DFT results

* InAl₂P₂As in P3m1, No. 156: DFT-LDA formation energy -0.42 eV/atom
* rock-salt MgSe in Fm-3m, +3% uniaxial strain along [110]: DFT (r2SCAN) volume 20.7 Å³/atom
* CsRbI₂ in P4/mmm, No. 123: PET-OMAD-S (machine-learned potential) shear modulus (Hill average) 4.39 GPa, Young's modulus (Hill average) 11.51 GPa, highest zone-centre vibration of the computed cell 71.83 cm⁻¹, energy of mixing from RbI and CsI in the Fm-3m structure 7.018 meV/atom, Poisson's ratio (Hill average) 0.311, longitudinal speed of sound in a polycrystal 2.066 km/s
* KLiTe in P4/nmm, at 4 GPa: PET-OMat-S (machine-learned potential) mean lattice thermal conductivity at 300 K 4.944 W/(m K), lattice thermal conductivity across the c axis at 300 K 6.066 W/(m K), lattice thermal conductivity along the c axis at 300 K 2.700 W/(m K), mean lattice thermal conductivity at 300 K with a single isotope of each element 5.236 W/(m K)
* Zr2NbCN2 in P3m1: DFT (PBEsol) density of states within about 0.2 eV of the Fermi level 0.310 states/eV per atom, shear modulus (Hill average) 175.9 GPa, Young's modulus (Hill average) 435.7 GPa, elastic constant C11 500.7 GPa, elastic constant C12 143.4 GPa, elastic constant C13 186.8 GPa
* Heusler ScPd₂Al in Fm3̄m, No. 225: rev-vdW-DF2 volume 16.1 Å³/atom
* fcc Cu: DFT (r2SCAN) density of states within about 0.2 eV of the Fermi level 0.286 states/eV per atom, mean Fermi velocity 11.39 10⁵ m/s, Drude plasma energy (mean over directions) 9.260 eV, resistivity times mean free path, ρλ (mean over directions) 6.569 10⁻¹⁶ Ω m²; vs experimental value: plasma energy 9.3 eV (optical constants)
* Heusler ZrPd2Al in Fm-3m: DFT (PBEsol) density of states within about 0.2 eV of the Fermi level 0.668 states/eV per atom, mean Fermi velocity 4.287 10⁵ m/s
* hcp Re in P63/mmc: PET-OMAD-S (machine-learned potential) (remark: without LO-TO splitting) highest zone-center phonon frequency 147 cm-1
* CaPd₅ in P6/mmm, No. 191: LAK density of states within about 0.2 eV of the Fermi level 0.830 states/eV per atom
* KLiF2 in P4/mmm: HSE06@PBE theoretical band gap 7.82 eV
* BeSO4 in I-4, +1% biaxial strain in the (001) plane: DFT-LDA energy relative to the unstrained cell -0.032 meV/atom, mean in-plane stress, positive in tension 0.440 GPa
* NaLi₂Sb in Fm3̄m, No. 225: WC theoretical smallest direct gap 1.746 eV
* HfTiO4 in I41/amd: DFT (r2SCAN) volume 12.1 Å³/atom
* rock-salt ScN in Fm-3m: PET-OMAD-S (machine-learned potential) shear modulus (Hill average) 162.2 GPa, Young's modulus (Hill average) 379.6 GPa, elastic constant C11 404.2 GPa, elastic constant C12 85.39 GPa, elastic constant C44 164.2 GPa, highest zone-centre vibration of the computed cell 546.4 cm⁻¹
* zinc-blende BP in F-43m, +1% uniaxial strain along [111]: HSE06@PBE theoretical smallest direct gap 4.144 eV; vs experimental value: BP (F-43m): smallest direct gap 4.25 eV (film, photo- and electroreflectance)
* zinc-blende CdTe in F-43m, -2% biaxial strain in the (001) plane: DFT (PBEsol) longitudinal speed of sound in a polycrystal 3.247 km/s, transverse speed of sound in a polycrystal 1.522 km/s, elastic Debye temperature 157.9 K; vs experimental value: unstrained CdTe (zincblende, F-43m): longitudinal speed of sound 3.4 km/s (300 K), transverse speed of sound 1.7 km/s (300 K), Debye temperature 160 K (calorimetric, low-temperature limit)
* hexagonal close-packed Ti: DFT (PBEsol) density of states within about 0.2 eV of the Fermi level 1.064 states/eV per atom, mean Fermi velocity 2.761 10⁵ m/s, Drude plasma energy (mean over directions) 3.942 eV, Drude plasma energy (in the basal plane) 3.909 eV, Drude plasma energy (along c) 4.008 eV, resistivity times mean free path, ρλ (mean over directions) 11.40 10⁻¹⁶ Ω m²; vs experimental value: plasma energy 2.52 eV (Drude fit by eye to infrared optical constants)
* rock-salt KF: DFT (PBEsol) theoretical band gap 6.13 eV; vs experimental value: band gap 10.5 eV
* rock-salt SrSe in Fm3̄m, No. 225, -1.6% uniaxial strain along [110]: DFT (PBE) theoretical smallest direct gap 2.632 eV; vs experimental value: unstrained SrSe (NaCl structure, Fm-3m): smallest direct gap 4.47 eV (2 K, at X)
* ZB GaAs, -1.5% uniaxial strain along [110], other dimensions held: WC energy relative to the unstrained cell 2.170 meV/atom, uniaxial stress, positive in tension -2.031 GPa
* antifluorite Li₂S, -2.4% biaxial strain in the (111) plane: DFT (PBEsol) hole mass (harmonic mean over directions) 0.688 m_e, shear modulus (Hill average) 35.43 GPa, Young's modulus (Hill average) 85.44 GPa, energy relative to the unstrained cell 5.648 meV/atom, mean in-plane stress, positive in tension -2.615 GPa
* zinc-blende CdSe in F4̄3m, No. 216, -0.8% uniaxial strain along [001]: PBEsol on HSE06 bands+SOC electron mobility at 300 K (mean over directions) 751.0 cm²/(V s), electron mobility at 300 K (along the stress) 751.4 cm²/(V s), electron mobility at 300 K (across the stress, on average) 750.7 cm²/(V s), hole mobility at 300 K (mean over directions) 50.88 cm²/(V s), hole mobility at 300 K (along the stress) 55.41 cm²/(V s), hole mobility at 300 K (across the stress, on average) 48.61 cm²/(V s); vs experimental value: unstrained CdSe (zincblende, F-43m): hole mobility 10 cm²/(V s) (intrinsic); unstrained CdSe (β, F-43m): electron mobility 500 cm²/(V s) (single crystal, 300 K, largest measured, nearly pure)
* RhAl in R3̄m, No. 166: DFT (PBE) (remark: doubtful) density of states within about 0.4 eV of the Fermi level 0.301 states/eV per atom
* w-BN, +1.5% shear strain between [11-20] and [0001]: hybrid DFT (HSE06) theoretical smallest direct gap 9.947 eV; vs experimental value: BN (hexagonal (layered), P63/mmc): smallest direct gap 6.42 eV (film, 300 K, photocurrent excitation spectroscopy)
* CsCl-type ScCu: DFT (r2SCAN) elastic Debye temperature 367.6 K
* fluorite-type AuGa₂, -2.4% uniaxial strain along [001]: DFT (PBEsol) resistivity times mean free path, ρλ (in the basal plane) 10.00 10⁻¹⁶ Ω m², resistivity times mean free path, ρλ (along c) 11.11 10⁻¹⁶ Ω m², energy relative to the unstrained cell 0.720 meV/atom, uniaxial stress, positive in tension -0.816 GPa
* NiAs-type SnCu, +1% uniaxial strain along [0001]: PW91 theoretical band gap 0.00 eV
* B2 LuZn in Pm-3m: SCAN theoretical band gap 0.00 eV
* SnGeSi₄ in I4̄m2, No. 119, +4.5% biaxial strain in the (001) plane: PET-OMAD-S (machine-learned potential) volume 23.4 Å³/atom
* NaCl-type SrO, -1% biaxial strain in the (001) plane: DFT (PBEsol) (remark: without LO-TO splitting) highest zone-center phonon frequency 226 cm-1; vs experimental value: unstrained SrO (Fm-3m): highest zone-centre phonon 227 cm⁻¹ (infrared dielectric response)
* rutile-type IrO₂: PET-OMAD-S (machine-learned potential) shear modulus (Hill average) 100.5 GPa, Young's modulus (Hill average) 270.1 GPa, elastic constant C11 322.5 GPa, elastic constant C12 275.3 GPa, elastic constant C13 202.6 GPa, elastic constant C33 624.3 GPa